- CoGa2Al6 in No. 71: MACE-MPA-0 (machine-learned potential) cell volume per atom 17 Å³/atom
- Ti2In2N in R-3m: DFT-PBEsol cell volume per atom 16 Å³/atom
- MgScIrNi in No. 216: PET-OMat-S (machine-learned potential) cell volume per atom 16 Å³/atom
- zincblende cadmium sulfide in No. 216: PET-OMat-S (machine-learned potential) cell volume per atom 26 Å³/atom; vs observed: volume = 24.81 Å³/atom (diffraction)
- ZnAl2Se4 in Fd-3m: GAM cell volume per atom 23 Å³/atom; vs observed: ZnAl2Se4 (I-4): volume = 23.58 Å³/atom (diffraction)
- In3Al2B3P8 in No. 16: DFT-PBEsol cell volume per atom 18 Å³/atom
- CaAl2Si2-type BaMg2As2: r2SCAN+rVV10 cell volume per atom 27 Å³/atom
- WTi3C4 in No. 139: DFT-PBEsol cell volume per atom 10 Å³/atom
- CuAgNb2O6 in No. 4: SevenNet-0 (machine-learned potential) cell volume per atom 12 Å³/atom
- In3Ga3P2Sb4 in No. 21: MACE-MPA-0+D3(BJ) (machine-learned potential) cell volume per atom 28 Å³/atom
- Cs4AgBr3 in No. 65: hybrid DFT (HSE06) cell volume per atom 52 Å³/atom
- CdHg2Zn2Se5 in No. 160: DFT-PBEsol cell volume per atom 26 Å³/atom
- Ta5Te4 in No. 87: DFT-PBEsol cell volume per atom 21 Å³/atom
- Ag5ZnAs in No. 123: hybrid DFT (HSE06) cell volume per atom 19 Å³/atom
- Lu2Te3 (lutetium(III) telluride) in No. 70: r2SCAN+rVV10 cell volume per atom 33 Å³/atom
- Co3GaAlIn2 in C2/m: DFT-PBEsol cell volume per atom 15 Å³/atom
- CuGaAl in P4/nmm: SevenNet-0 (machine-learned potential) cell volume per atom 16 Å³/atom
- IrNi5 in Amm2: PET-OMat-S (machine-learned potential) cell volume per atom 12 Å³/atom
- Au9Sn in No. 12: DFT (r2SCAN) cell volume per atom 18 Å³/atom
- Ba8Ir4Al3Ga in R3m: DFT-PBEsol cell volume per atom 35 Å³/atom
- BSe (boron monoselenide) in No. 160: HSE06+D3 cell volume per atom 16 Å³/atom
- HfPtPd2 in Cmcm: DFT (r2SCAN) cell volume per atom 16 Å³/atom
- GaB3N3P in No. 156: r2SCAN+rVV10 cell volume per atom 9 Å³/atom
- YbNbO4 in I41/amd: hybrid DFT (HSE06) cell volume per atom 14 Å³/atom